Calculated properties

Sb3Al3PAs5 in P3m1 was studied in LDA, where its theoretical density equals 4.489 g cm⁻³, its nearest-neighbor distance averaged over all atoms equals 2.512 angstrom, its lattice parameter a equals 3.939 angstrom, its lattice parameter c equals 23.45 angstrom and its ⟨d⟩ from the Sb site to its 4 NNs equals 2.813 angstrom. WMoB4 in R-3m was studied in PET-OMAD-S (machine-learned potential), where its bulk modulus B equals 299 GPa. TiMo3S7Se in P3m1 was studied in PBE+D3(BJ), where its density of electronic states g(E) within roughly 0.4 eV on either side of the Fermi level equals 0.141 states/eV per atom. SnPbS2 in P4/mmm (+4.5% shear strain between [110] and [001]) was studied in PBEsol, where its strain energy per atom equals 2.986 meV per atom and its shear stress τ equals 0.860 GPa. Sn2GeSi in Pmm2 (+2% isotropic strain within the (001) plane) was studied in PBE, where its strain energy per atom equals 5.907 meV per atom and its mean in-plane stress σ∥ (positive = tensile) equals 1.573 GPa. Within PBE, LiLaVO4 in P4/nmm (FM ordering) (remark: doubtful) is found to have a density of electronic states g(E) within roughly 0.4 eV on either side of the Fermi level of 0.400 states/eV per atom and a degree of spin polarisation around EF of 80.07 %. La3Sn7 in Cmmm was studied in PBE, where its calculated bandgap energy equals 0.00 eV. Within HSE06@PBE, BaSrHf2O6 in P4/mmm (+3% isotropic strain within the (001) plane) is found to have a calculated smallest valence-to-conduction band gap at the same k-point of 5.487 eV. Within r²SCAN+D3(BJ), H4ScNF4 in I4/mcm (at 4 GPa) is found to have an average volume per atom of 9.2 Å³ per atom. When H4ScNF4 (Pnma) at ambient pressure is measured, the volume is 10.73 Å³/atom (93 K, diffraction). Within LDA, ThSi2 in I4/mmm is found to have a calculated bandgap energy of 0.00 eV. Experiment gives ThSi2 (α, Cc) a band gap of 0 eV (a metal, no gap). Fe2CoNi in Pmmm (+1% isotropic strain within the (001) plane) was studied in EAM (force field), where its average volume per atom equals 11.5 Å³ per atom. Within PBE+D3(BJ), WMoS2Se2 in P3m1 is found to have an average volume per atom of 18.5 Å³ per atom. Within PET-OMat-S (machine-learned potential), ZrMnNi2 in Amm2 is found to have a Hill-averaged shear modulus GH of 37.69 GPa, a Hill Young's modulus EH of 102.8 GPa, a Poisson's ratio (Voigt–Reuss–Hill average) of 0.364, an isotropic aggregate VP of 4.869 km/s, a transverse elastic wave velocity in the polycrystal of 2.249 km/s and an elastic Debye temperature θD of 308.0 K. Within HSE06@PBE, Ba2ZrSnO6 in Fm-3m (+1% isotropic strain within the (001) plane) is found to have a calculated smallest valence-to-conduction band gap at the same k-point of 5.415 eV. In the lab, unstrained BaZr0.5Sn0.5O3 (alloy, Pm-3m) shows a band gap of 4.2 eV (UV-vis diffuse reflectance at room temperature). Within AM05, SrAl2HfO6 in R32 is found to have an electron effective mass m* of 0.69 m_0. CuInI4 in P2/m (P = 1.5 GPa) was studied in r²SCAN+D3(BJ), where its calculated bandgap energy equals 0.17 eV.